Computed values

| formula | symmetry | system | functional | volume per atom [Å3/atom] | lab value |
|---|---|---|---|---|---|
| PtMo2TiS8 | No. 156 | ε_biax = +1% in the (0001) plane | PBE+D3(BJ) | 18.0 | - |
| PtLiF6 | No. 148 | - | AM05 | 11.8 | - |
| zinc-blende BeO | - | - | Tersoff (force field) | 7.4 | BeO (P63mc): volume 6.90 Å³/atom (diffraction) |
| CdMn2ZnTe4 | R3m | -0.8% uniaxial strain along [11-20] | SevenNet-l3i5 (machine-learned potential) | 32.4 | - |
| SrCaF2I2 | No. 166 | - | PBE+D3 | 28.6 | - |
| WS3 | P6/mmm | at 4 GPa | GFN1-xTB (tight binding) | 26.4 | - |
| AlY2Li | No. 225 | - | MACE-MPA-0 (machine-learned potential) | 24.0 | - |
| AlInN2 | R-3m | - | LAK | 10.6 | - |
| ordered AlP0.8As0.2 | No. 44 | -3% [100] uniaxial strain | r2SCAN | 20.7 | - |
| HfCoIr2Si4 | Pm | - | PBEsol | 14.2 | - |
| Si4GeC3 | No. 215 | +0.5% [111] uniaxial strain | SevenNet-l3i5 (machine-learned potential) | 12.9 | - |
| AlGaIn2N4 | No. 82 | - | GFN1-xTB (tight binding) | 14.7 | - |
| HgLi2SiTe4 | No. 121 | - | r2SCAN | 30.6 | - |
| Al4Te2SeS | No. 156 | - | PBE+D3(BJ) | 26.5 | - |
| In2GaAlAs4 | Pmm2 | -2.4% biaxial strain in the (100) plane | PET-MAD-S 1.6 (machine-learned potential) | 24.7 | - |
| Hg2AsI | No. 156 | - | SevenNet-0 (machine-learned potential) | 30.6 | - |